{"compound": "Al2Ru3Ce5", "space_group": "R3", "method": "r2SCAN", "cell volume per atom [Å3/atom]": 23.0}
{"compound": "GaCuMg", "space_group": "P-62m", "method": "r2SCAN", "cell volume per atom [Å3/atom]": 15.4}
{"compound": "Zn2AuHf", "space_group": "P4/mmm", "method": "r2SCAN", "cell volume per atom [Å3/atom]": 16.9}
{"compound": "potassium octahydrotriborate", "space_group": "Cmcm", "observed": "volume = 10.25 Å³/atom (298 K, diffraction)", "method": "r2SCAN", "cell volume per atom [Å3/atom]": 9.7}
{"compound": "BaAu12", "space_group": "I4/mmm", "method": "r2SCAN", "cell volume per atom [Å3/atom]": 19.8}
{"compound": "Co5O8", "space_group": "C2", "method": "r2SCAN+U", "cell volume per atom [Å3/atom]": 9.9}
{"compound": "C12H15BN2", "space_group": "P21/m", "method": "r2SCAN+rVV10", "cell volume per atom [Å3/atom]": 8.8}
{"compound": "Ga2Y5Sb2", "space_group": "Cmce", "method": "r2SCAN+rVV10", "cell volume per atom [Å3/atom]": 26.5}
{"compound": "Ga2RuV5", "space_group": "P-4m2", "method": "r2SCAN", "cell volume per atom [Å3/atom]": 13.3}
{"compound": "GaIn2BiSe6", "space_group": "C2/c", "method": "r2SCAN+rVV10", "cell volume per atom [Å3/atom]": 28.8}
{"compound": "Mn3IBr7", "space_group": "Cm", "method": "r2SCAN+U+rVV10", "cell volume per atom [Å3/atom]": 28.4}
{"compound": "NiCuLa4O8", "space_group": "C2/m", "method": "r2SCAN+U", "cell volume per atom [Å3/atom]": 13.6}